Computed values

| Compound | Space group | Case | Method | Remark | Result | expt. |
|---|---|---|---|---|---|---|
| AgAuS | #11 | neutral S vacancy ($\mathrm{V_{S}}$), 36-atom supercell | GW (G0W0@r²SCAN) | - | calculated largest spacing between adjacent energy levels near the Fermi level 1.001 eV; calculated E$_{gap}$ (HOMO-LUMO) 1.001 eV | - |
| MgAl2O4 | Cmcm | Ru substituting for Al, 1 in 12 | HSE06 | - | calculated largest spacing between adjacent energy levels near the Fermi level 2.336 eV; calculated E$_{gap}$ (HOMO-LUMO) 2.336 eV; M$_{tot}$ per cell 1 μ_B; largest local magnetic moment (spin contribution) 0.697 μ_B | - |
| antifluorite Mg$_{2}$Ge | #225 | substitutional Zr impurity at the Mg site ($\mathrm{Zr_{Mg}}$), site fraction 1/16 | HSE03 | doubtful: the moment doesn't fit the electron count, so bands are partly filled on this k-mesh | calculated largest spacing between adjacent energy levels near the Fermi level 0.491 eV; calculated E$_{gap}$ (HOMO-LUMO) 0.000 eV; M$_{tot}$ per cell 0.750 μ_B; largest local magnetic moment (spin contribution) 0.335 μ_B | undoped Mg2Ge (antifluorite, Fm-3m): band gap 0.54 eV (298 K, indirect) |
| M'-YTaO$_{4}$ | - | substitutional Sr impurity at the Y site ($\mathrm{Sr_{Y}}$), site fraction 1/4 | HISS | - | calculated largest spacing between adjacent energy levels near the Fermi level 5.623 eV; calculated E$_{gap}$ (HOMO-LUMO) 0.000 eV; M$_{tot}$ per cell 1 μ_B; largest local magnetic moment (spin contribution) 0.248 μ_B | undoped YTaO4 (P2/c): band gap 5.1 eV (powder, absorption edge and luminescence excitation) |
| NaRaIrH$_{6}$ | #216 | neutral Ir-on-Na antisite defect ($\mathrm{Ir_{Na}}$), 36-atom supercell | r²SCAN0 | doubtful | calculated largest spacing between adjacent energy levels near the Fermi level 2.810 eV | - |
| Ca3V2O8 | C2/m | Ta substituting for V, 1 in 8 | DD-RSH-CAM | - | calculated largest spacing between adjacent energy levels near the Fermi level 6.977 eV; calculated E$_{gap}$ (HOMO-LUMO) 6.977 eV | undoped Ca3V2O8 (R3c): band gap 3.55 eV (powder, UV-vis diffuse reflectance) |
| MgScNO | #123 | neutral Mg vacancy ($\mathrm{V_{Mg}}$), 32-atom supercell | HSE06 | - | calculated largest spacing between adjacent energy levels near the Fermi level 2.057 eV; calculated E$_{gap}$ (HOMO-LUMO) 0.000 eV | - |
| Ga$_{4}$BNP$_{4}$ | #160 | - | HSE06 | - | calculated largest spacing between adjacent energy levels near the Fermi level 0.580 eV; calculated E$_{gap}$ (HOMO-LUMO) 0.580 eV | - |